MACE-MPA-0 (machine-learned potential) run on copper chromium selenide CuCrSe2 (space group R3m), at 10 gigapascals finished: volume = 17.6 Å³ per atom [observed: CuCrSe2 (R3m) at ambient pressure: volume = 18.89 Å³/atom (diffraction)]
DFT (r2SCAN) run on MnPtNi4 intermetallic (space group P2/m) finished: volume = 11.9 Å³ per atom
DFT (r2SCAN) run on strontium osmium oxide Sr2OsO6 (space group P-3) (remark: doubtful: two programs disagree under PBEsol) finished: mean electronic relative permittivity = 6.181, long-wavelength refractive index (mean over directions) = 2.486
r2SCAN+rVV10 run on PtZnSi4N4 (space group P4_2/mcm) finished: formation energy = 0.71 eV per atom
DFT (r2SCAN) run on Cu2ZnTiS2Se2 (space group Fmm2) finished: volume = 20.3 Å³ per atom
r2SCAN+D3(BJ) run on ordered GeS0.5Te1.5 (space group Cm), +0.8% (001) biaxial strain (remark: doubtful: a label or description may not fit the structure that was computed) finished: strain normal to the (001) plane = 0.130 %
r2SCAN-L run on hafnium zirconium aluminum carbide HfZr2AlC4 (space group Pmmm) (remark: doubtful: it includes the strain energy of another functional's geometry) finished: formation energy = -0.56 eV per atom
DFT (r2SCAN) run on vanadium tungsten silicide V3WSi2 (space group Fmm2), in the Ta3WSi2 lattice (remark: doubtful) finished: electron-phonon coupling constant λ = 1.079, electrons' mean free path at 300 K = 1.175 nm
DFT (LDA) run on RbYSeTe (space group R3m) finished: formation energy = -1.70 eV per atom
DFT (LDA) run on bismuth rhodium iodide BiRhI6 (space group C2) finished: mean electron effective mass = 0.84 electron masses
PET-MAD-S 1.6+D3(BJ) (machine-learned potential) run on SnPtS2Se2 (space group C2/m), ε_[001] = -1.6%, uniaxial finished: volume = 22.8 Å³ per atom
hybrid DFT (HSE06) run on LiSr2CuO4 (space group P4/mmm) finished: mean electron effective mass = 1.13 electron masses
DFT (PBEsol) run on barium zinc tungsten sulfide Ba2ZnWS6 (space group Fm-3m) finished: volume = 22.0 Å³ per atom
TM run on Co2RhNi3Mg6 intermetallic (space group Immm) finished: density of states within about 0.4 eV of the Fermi level = 0.719 states/eV per atom
WC run on rubidium lithium silver telluride RbLiAg2Te2 (space group P-3m1) finished: formation energy = -0.58 eV per atom
BEEF-vdW run on Ti4SiC2S (space group P-6m2) finished: density of states within about 0.2 eV of the Fermi level = 0.379 states/eV per atom
PET-MAD-S 1.6 (machine-learned potential) run on Li3MgLa2Pd4 intermetallic (space group C222) finished: formation energy = -0.60 eV per atom
DFT (r2SCAN) run on D019 Ni3Sn, +1.6% (0001) biaxial strain finished: lowest optical phonon at the zone centre (negative if imaginary) = 93.96 cm⁻¹
optB86b-vdW run on Al3BP3As (space group Pmm2), (001) in-plane biaxial strain of +1.5%, no out-of-plane cell relaxation finished: energy relative to the unstrained cell = 5.085 meV/atom, mean in-plane stress, positive in tension = 2.836 GPa
SevenNet-0 (machine-learned potential) run on Ti5Ga intermetallic (space group Cmmm), ε_[001] = +2%, uniaxial (remark: doubtful: it relaxed to a cell whose proportions differ from the given one's by over 8%) finished: volume = 16.7 Å³ per atom
DFT (r2SCAN) run on Ga4AlP4As (space group Imm2) finished: lowest optical phonon at the zone centre (negative if imaginary) = 72.66 cm⁻¹, mean electronic relative permittivity = 9.264, long-wavelength refractive index (mean over directions) = 3.044
PET-OMAD-S (machine-learned potential) run on ZnGa2SiAs4 (space group I-42m), -1% (100) biaxial strain finished: energy relative to the unstrained cell = 1.477 meV/atom, mean in-plane stress, positive in tension = -1.090 GPa
r2SCAN+rVV10 run on Pb4S3Se3Te2 (space group P3m1) (remark: without LO-TO splitting) finished: highest zone-center phonon frequency = 262 cm⁻¹
optB88-vdW run on barium manganese sulfide Ba3Mn2S6 (space group I4/mmm) (remark: doubtful: it includes the strain energy of another functional's geometry) finished: formation energy = -1.65 eV per atom
HISS run on ordered InSb0.25As0.75 (space group Pm-3m) (remark: doubtful: the k-mesh, or the interpolation on it, may be too coarse) finished: density of states within about 0.2 eV of the Fermi level = 0.350 states/eV per atom
DFT (PBEsol) run on NaAgIn2Se3Te (space group P1) (remark: doubtful) finished: mean electronic relative permittivity = 8.225, long-wavelength refractive index (mean over directions) = 2.868
SevenNet-l3i5+D3(BJ) (machine-learned potential) run on rubidium sodium niobium oxide Rb2NaNbO4 (space group I-42m) finished: volume = 21.0 Å³ per atom
DFT (LDA) run on LaMg2Si2 (space group I4/mmm) finished: density of states within about 0.2 eV of the Fermi level = 0.466 states/eV per atom
DFT (PBEsol) run on HfAu2 intermetallic (space group P6/mmm) finished: formation energy = -0.50 eV per atom
DFT (PBEsol) run on magnesium mercury zinc telluride MgHg2Zn2Te5 (space group I-4m2) finished: formation energy = -0.37 eV per atom
OFR2 run on potassium sodium lithium arsenide KNaLiAs (space group R3m) finished: volume = 27.3 Å³ per atom
DFT (LDA) run on Sc3Ru2Au intermetallic (space group P4/mmm) finished: formation energy = -0.71 eV per atom